Simulation summary

Compound, Space group, Functional, Result, lab value
BaCu2O4, #12, HSE06 hybrid DFT, calculated minimum vertical gap between the valence and conduction bands 3.20 eV, -
CdSb2O6, P-31m, HSE06 hybrid DFT, calculated minimum vertical gap between the valence and conduction bands 3.87 eV; calculated band gap including spin-orbit coupling 3.56 eV, "band gap 3.48 eV (powder, diffuse reflectance)"
Cu2FeI4, #82, HSE06 hybrid DFT, calculated minimum vertical gap between the valence and conduction bands 2.60 eV, -
Rb2BaO2, #166, HSE06 hybrid DFT, calculated minimum vertical gap between the valence and conduction bands 2.35 eV; calculated band gap including spin-orbit coupling 1.94 eV, -
Li2ZnSnSe2S2, #7, HSE06 hybrid DFT, calculated minimum vertical gap between the valence and conduction bands 2.95 eV; calculated band gap including spin-orbit coupling 2.87 eV, -
BiW2Se2S2BrCl2, #1, HSE06 hybrid DFT, calculated minimum vertical gap between the valence and conduction bands 1.94 eV, -
La2MgNiO6, #148, HSE06 hybrid DFT, calculated minimum vertical gap between the valence and conduction bands 2.93 eV, -
RbBaBiTeO6, #216, HSE06 hybrid DFT, calculated minimum vertical gap between the valence and conduction bands 3.89 eV, -